Simulation summary

Within PBE, orthorhombic CrWN₂ (space group Imm2, No. 44) is found to have a net magnetic moment of 0.38 μB/atom.
A sheet of TiBr₃ (isotropic in-plane strain of -0.75%) was studied in LDA, where its net magnetic moment equals 0.25 μB/atom.
trigonal PdNi (space group P-3m1, No. 164) (biaxial ε∥ = -2%, (0001) plane) was studied in PBE, where its net magnetic moment equals 0.47 μB/atom.
Within PBEsol, InFeO3 (space group Pm-3m) is found to have a net magnetic moment of 0.56 μB/atom.
Within PBE, rhombohedral Fe₆TeSe₅ (space group R3, No. 146) (at p = 8 GPa) is found to have a net magnetic moment of 0.00 μB/atom.
Within PW91, a sheet of CoNiO₄ is found to have a net magnetic moment of 0.17 μB/atom.
Within PBE+D3(BJ), trigonal Pt₂Re₂S₇Se (space group P3m1, No. 156) is found to have a net magnetic moment of 0.01 μB/atom.
Within LDA, L10 FePt (space group P4/mmm) (+0.5% biaxial strain in the (001) plane) is found to have a net magnetic moment of 1.53 μB/atom. Measurements on unstrained FePt (P4/mmm) find a net moment of 1.7 μB/atom.
Within r2SCAN+rVV10, monoclinic TiFeTe₄ (space group P2/m, No. 10) is found to have a net magnetic moment of 0.00 μB/atom.
cubic Fe₄N (space group Pm-3m, No. 221) (uniaxial [001] strain of +1%, laterally clamped) was studied in revPBE, where its net magnetic moment equals 1.83 μB/atom. In experiments on unstrained Fe4N (Pm-3m), the saturation moment per atom is 1.78 μB (0 K, absolute saturation).
Within PBE, tetragonal Nb₂FeC₂ (space group P4/mbm, No. 127) is found to have a net magnetic moment of 0.00 μB/atom.
VSiC2 (space group P3m1) was studied in RPBE, where its net magnetic moment equals 0.07 μB/atom.